Computed values

| Compound | Space group | experiment | Theory | Average volume per atom [Å³/atom] |
|---|---|---|---|---|
| tetragonal DyScGe | I4/mmm | - | r²SCAN | 23.1 |
| rhombohedral Ca4MnS5 | R-3m | - | r²SCAN+rVV10 | 21.6 |
| Sr2Fe(CN)2 | Amm2 | - | r²SCAN | 15.7 |
| ThSCl | Pmmn | - | r²SCAN | 29.6 |
| monoclinic Mg3VO4 | P21/m | - | r²SCAN | 9.4 |
| orthorhombic Be7B3O7N3 | Pmm2 | - | PBE | 6.7 |
| orthorhombic Rb3IrO4 | Pmn21 | - | PBE | 22.2 |
| tetragonal Ti4MoAl5 | P4/m | - | r²SCAN | 15.8 |
| Zr3Ta2Si3 | P63/mcm | - | PBE | 17.9 |
| monoclinic Ta2MoS6 | Cm | - | r²SCAN+rVV10 | 18.9 |
| monoclinic RbCrI3 | C2/c | RbCrI3 (C2): volume = 37.65 Å³/atom (diffraction) | r²SCAN+rVV10 | 37.8 |
| NaAuO2 | C2/m | - | r²SCANh | 13.2 |
| Bi2O3 | Pnma | Bi2O3 (P-421c): volume = 16.88 Å³/atom (diffraction) | r²SCAN+rVV10 | 16.0 |
| VRu2Rh | Cmcm | - | r²SCAN | 13.5 |
| tetragonal La3Mn2Fe2Si4 | I-4m2 | - | r²SCAN | 19.9 |
| tetragonal Li3Mg2Cu2Al | I-4m2 | - | r²SCAN | 16.0 |
| tetragonal Mn4FePd3 | I4/mmm | - | r²SCAN | 14.3 |
| YbB6 | Pm-3m | - | PBE | 10.0 |
| hexagonal MnNi6Ge4Si2 | P6/mmm | - | r²SCAN | 12.6 |
| trigonal Cr3SeBr7 | P3m1 | - | r²SCAN+rVV10 | 25.3 |
| Li6Co3I14 | P-1 | - | r²SCAN+rVV10 | 36.0 |
| orthorhombic Ba2BiInS5 | Cmc21 | volume = 27.36 Å³/atom (293 K, diffraction) | r²SCAN | 27.8 |
| orthorhombic CsLi2Br3 | Cmcm | - | r²SCAN+rVV10 | 29.9 |
| trigonal MnPd2F6 | P-31m | - | r²SCAN+U | 13.3 |
| trigonal PbSb2F12 | P-3 | - | r²SCAN | 16.2 |
| rhombohedral ordered BiGa0.5Al0.5O3 | R3 | - | r²SCAN+rVV10 | 11.5 |
| Mn(SeH)2 | Fdd2 | - | r²SCAN+rVV10 | 19.5 |
| orthorhombic VBeSi | Pnma | - | r²SCAN | 11.0 |
| tetragonal LiAuI2 | I-42d | - | PBE | 34.1 |
| monoclinic Na3YCl6 | - | volume = 25.23 Å³/atom (293 K, diffraction) | r²SCAN+rVV10 | 24.3 |
| tetragonal Mg2FeSb2 | I-42d | - | r²SCAN | 27.4 |
| rhombohedral GaCrV2O6 | R3 | - | r²SCAN+U | 9.9 |